Crystal & Space group & Case & Theory & Remark & Result & observed \\
\hline
K$_{2}$ZrMoO$_{6}$ & P4/mmm & - & GGA-PBE & - & atomic volume 13.6 Å³ per atom & - \\
CuAu-I ordered InGaAs$_{2}$ & - & - & GGA-PBEsol & doubtful: the k-mesh, or the interpolation on it, may be too coarse & shear modulus (VRH average) 30.07 GPa; modulus of elasticity (Hill average) 78.31 GPa; elastic constant C$_{11}$ 108.1 GPa; elastic constant C$_{12}$ 40.30 GPa; Poisson's ratio (Voigt–Reuss–Hill average) 0.302; calculated Vickers hardness (empirical relation) 4.541 GPa & - \\
Ti2GaAl & Cmmm & - & GGA-PBE & without LO-TO splitting & highest Γ-point phonon frequency 331 cm⁻¹ & - \\
CsKGe$_{2}$Br$_{6}$ & Pm & - & GGA-PBEsol & - & atomic volume 34.5 Å³ per atom & - \\
Al$_{2}$S$_{3}$ (aluminum sulfide) & R-3 & - & GGA-PBE & - & lowest ω$_{opt}$(Γ) (< 0 if imaginary) 160.8 cm⁻¹ & - \\
Mo3WS4Se4 & - & sheet & MS2 & doubtful: it includes the strain energy of another functional's geometry & ΔH$_{f}$ -0.76 eV per atom & - \\
Mo$_{4}$IrPt$_{2}$Ag & Pmm2 & +1.5% biaxial strain parallel to (001), zero out-of-plane strain & DFT-LDA & - & DOS within ~0.2 eV of E$_{F}$ 0.734 states/eV per atom; strain energy E$_{s}$ 15.09 meV per atom; average in-plane stress (σ$_{xx}$ + σ$_{yy}$)/2 (tensile > 0) 10.30 GPa & - \\
beta-silicon nitride & - & -2.4% isotropic strain within the (0001) plane & RPBE & - & direction-averaged optical dielectric constant 4.196 & unstrained Si3N4 (P63/m): electronic permittivity 4 \\